First-principles data

[SCAN] KI in Fm-3m, (001) surface, 14.0 Å film: CBM depth below vacuum = 1.27 eV; vs lab value: KI (Fm-3m): electron affinity = 1.1 eV
[DFT (PBEsol)] magnesium zinc oxide (Mg3Zn2O5) in #139, (110) face, 8.5 Å thick film: surface energy γ = 0.90 J/m^2
[DFT (LDA)] Mo-Ir-Cu-Al compound MoIrCuAl6 in #107: density of states within about 0.2 eV of the Fermi energy = 0.407 states/eV per atom
[DFT (r2SCAN)] PdPb2 in I4/mcm, Ni substituting for Pd, 1 in 8 (remark: doubtful: it includes the strain energy of another functional's geometry): ΔE_sub = 1.05 eV
[DFT (PBEsol)] Mn2SiGe in #4 (remark: doubtful: it includes the strain energy of another functional's geometry): formation energy from the elements = -0.35 eV/atom
[hybrid DFT (HSE06)] rubidium lanthanum sulfide (RbLaS2) in #166, (11-20) face, 8.5 Å thick film: computed E_gap = 3.48 eV; vs lab value: RbLaS2 (R-3m): optical gap = 3.84 eV (at room temperature, from photoluminescence excitation spectra, on an Eu-doped single crystal)
[DFT (r2SCAN)] magnesium sulfide (MgS), (001) thin film, ≈10 Å thick, Mg → Cd substitution at the outermost Mg sites: CBM depth below vacuum = 4.23 eV
[DFT (r2SCAN)] ZrTiSnSe6, I substituting for Se (next to 2 Sn and 1 Ti) in a sheet, 16.7% I (remark: doubtful): E_vac − EF = 5.35 eV